DFT results

ZnIn2Te2Se2 (space group C2) by HSE06 => mean distance from In to its 4 nearest neighbours 2.707 Å
InCu2PSe4 (space group I-42m) by HSE06 => electron effective mass 0.34 electron masses
rubidium potassium thallium chloride Rb2KTlCl4 (space group P2/m) by PBEsol => electron effective mass 0.62 electron masses
Ti3Pt intermetallic (space group Pm-3n), at 1.5 GPa by r2SCAN => volume 16 Å³ per atom; vs expt.: Ti3Pt (Pm-3n) at ambient pressure: volume 15.91 Å³/atom (diffraction)
LaGaOSeS (space group P21/m) by r2SCAN => formation energy -2.1 eV per atom
TaNb3C2Sb2 (space group P3m1) by HSE06 => formation energy -0.5 eV per atom
H6O2ICl (space group R3m) by PET-MAD-S 1.6+D3(BJ) (machine-learned potential) => volume 14 Å³ per atom
thortveitite (Sc2Si2O7), +3% biaxial strain in the (100) plane by PET-OMat-S (machine-learned potential) => volume 12 Å³ per atom; vs expt.: unstrained Sc2Si2O7 (C2/m): volume 11.47 Å³/atom (diffraction)
LaCoZnGa2 intermetallic (space group I-4m2) by r2SCAN => formation energy -0.5 eV per atom
BeZn3SeTe2S (space group Pmm2) by vdW-DF3-opt2 => volume 23 Å³ per atom
O1-NiO2 (space group P-3m1), +1.6% uniaxial strain along [1-100], other dimensions held by vdW-DF2 (remark: doubtful: it relaxed to a cell whose proportions differ from the given one's by over 8%) => energy relative to the unstrained cell 2.315 meV/atom, uniaxial stress, positive in tension 4.688 GPa
MgCd3SSe3 (space group R3m), +2% biaxial strain in the (0001) plane by r2SCAN+rVV10 => computed smallest direct gap 1.319 eV
rubidium iridium sulfide RbIrS2 (space group R3m), on the lattice of CsIrS2 by PBEsol (remark: without LO-TO splitting) => highest zone-center phonon 330 cm⁻¹
CaAs2S3O (space group Cm) by WC => computed smallest direct gap 1.256 eV
titanium silver fluoride TiAgF6 (space group P-1), +0.5% biaxial strain in the (001) plane by HSE06 => largest spin moment on one atom 0.711 μB
Zr2Pt2GeSn (space group R3m) by PBEsol => hole mass (harmonic mean over directions) 0.435 m_e, shear modulus (Hill average) 66.08 GPa, Young's modulus (Hill average) 173.2 GPa, elastic constant C11 246.4 GPa, elastic constant C12 108.9 GPa